First-principles data

HSE06 with spin-orbit coupling run on KIn(TeO3)2 (space group Pnma), on the r2SCAN structure finished: calculated smallest valence-to-conduction band separation at the same k-point = 4.10 eV
BLYP run on K4Nb2S11 (space group Pca2_1) finished: calculated smallest valence-to-conduction band separation at the same k-point = 1.44 eV
GGA-PBE run on Be4Si2O7(OH)2 (space group Cmc2_1) finished: calculated smallest valence-to-conduction band separation at the same k-point = 5.88 eV
an optimally tuned hybrid with spin-orbit coupling run on LuCd4O(BO3)3 (space group Cm), on the r2SCAN structure finished: calculated smallest valence-to-conduction band separation at the same k-point = 4.80 eV
BEEF-vdW run on spinel HgIn2S4 finished: calculated smallest valence-to-conduction band separation at the same k-point = 0.53 eV; vs measured: smallest direct gap 1.75 eV (optical reflection)
HISS run on CsCuS6 (space group P-1), on the r2SCAN+rVV10 structure finished: calculated smallest valence-to-conduction band separation at the same k-point = 2.43 eV; vs measured: band gap 2.2 eV
r2SCANh run on BaMgF4 (space group Cmc2_1) finished: calculated smallest valence-to-conduction band separation at the same k-point = 9.08 eV; vs measured: optical gap 9.5 eV (absorption onset from transmission and excitation spectra)
B3LYP run on Ba2GdInSe5 (space group Cmc2_1), on the r2SCAN+rVV10 structure finished: calculated smallest valence-to-conduction band separation at the same k-point = 2.32 eV; vs measured: band gap 2.24 eV (diffuse reflectance)
HSE run on red bronze KMo3O9 (space group C2/m) finished: calculated smallest valence-to-conduction band separation at the same k-point = 1.15 eV
HSE run on hexagonal InGaO3 (space group P63/mmc) finished: calculated smallest valence-to-conduction band separation at the same k-point = 3.53 eV; vs measured: InGaO3 (β-Ga2O3 type, C2/m): band gap 3.3 eV (approximate)
optB86b-vdW run on zinc-blende CuCl (space group F-43m) finished: calculated smallest valence-to-conduction band separation at the same k-point = 0.58 eV; vs measured: band gap 3.39 eV (2 K)
HSE run on RuSe2 (space group Pa-3), on the r2SCAN structure finished: calculated smallest valence-to-conduction band separation at the same k-point = 1.40 eV
PBE0 run on Bi2ZnB2O7 (space group Pba2) finished: calculated smallest valence-to-conduction band separation at the same k-point = 4.69 eV
HSEsol run on Rb5Li6B11O22 (space group C2) finished: calculated smallest valence-to-conduction band separation at the same k-point = 6.22 eV
PBE+D3 run on epsilon-FeSi (space group P2_13) finished: calculated smallest valence-to-conduction band separation at the same k-point = 0.18 eV; vs measured: smallest direct gap 0.08 eV (single crystal, 4.2 K, infrared reflectivity and THz spectroscopy)
HSE run on half-Heusler YNiSb finished: calculated smallest valence-to-conduction band separation at the same k-point = 1.53 eV
PBE+U run on LuFeO3 orthoferrite finished: calculated smallest valence-to-conduction band separation at the same k-point = 2.14 eV; vs measured: optical gap 2.06 eV (orthorhombic perovskite, powder, UV-visible absorbance)
HSEsol run on Cs2Hg3I8 (space group Cm) finished: calculated smallest valence-to-conduction band separation at the same k-point = 2.67 eV
HSE run on rock-salt KBr finished: calculated smallest valence-to-conduction band separation at the same k-point = 5.54 eV; vs measured: band gap 7.4 eV (rock salt, mostly low-temperature values)
HSE06 with spin-orbit coupling run on β-Ag8SnSe6, on the r2SCAN structure (remark: it relaxed far from the starting structure) finished: calculated smallest valence-to-conduction band separation at the same k-point = 0.79 eV; vs measured: band gap 0.82 eV
HSEsol run on cubic GeTe (space group Fm-3m) finished: calculated smallest valence-to-conduction band separation at the same k-point = 0.32 eV
G₀W₀@r2SCAN run on CdIn2S4 (space group Fd-3m), on the r2SCAN structure finished: calculated smallest valence-to-conduction band separation at the same k-point = 2.56 eV; vs measured: smallest direct gap 2.47 eV (300 K, photovoltaic effect)
PBE+D3 run on K2CuGa3Se6 (space group C2/c) finished: calculated smallest valence-to-conduction band separation at the same k-point = 1.25 eV
B3LYP run on orthoferrite TmFeO3 (remark: 4f levels left out) finished: calculated smallest valence-to-conduction band separation at the same k-point = 3.55 eV